First-principles data

| Crystal | Space group | System | Method | Remark | Result | measured |
|---|---|---|---|---|---|---|
| tantalum digermanide | P4/nmm | - | WC | doubtful: it includes the strain energy of another functional's geometry | ΔE (vs. P6222 phase) 97.54 meV atom⁻¹ | - |
| NbTiPb₂O₆ | P4/mmm | -1% biaxial strain in the (001) plane | HSE | without LO-TO splitting | highest optical phonon frequency at Γ 592 cm^-1 | - |
| hexagonal cadmium(II) selenide | - | -0.8% biaxial strain in the (11-20) plane | Stillinger-Weber (force field) | - | atomic volume 27.4 Å³/atom | unstrained CdSe (P63mc): volume = 28.05 Å³/atom (diffraction) |
| ZrScP₂ | P4/mmm | - | BEEF-vdW | - | K0 117 GPa | - |
| LaTiN2 | P4/mmm | on the lattice of LaMoN2 | TM | - | electronic DOS in a window of about ±0.2 eV centered on the Fermi energy 0.477 states/eV per atom; avg. Fermi velocity vF 2.856 10⁵ m/s | - |
| strontium zincate | P3₁21 | - | rigid-ion Morse (force field) | - | isotropic shear modulus μ (Hill approximation) 25.77 GPa; Hill-averaged Young's modulus 70.33 GPa; elastic modulus C11 131.8 GPa; elastic modulus C12 82.43 GPa; elastic modulus C13 64.48 GPa; elastic modulus C33 104.6 GPa | - |
| VNa₃S₃Se | R3m | on the lattice of Ag3VS3Se | MACE-MPA-0 (machine-learned potential) | - | lowest q = 0 optical phonon frequency ν_opt (minus sign if imaginary) -81.40 cm^-1 | - |
| Sc3Ru2Zn | P4/mmm | - | optPBE-vdW | - | formation energy from the elements -0.58 eV/atom | - |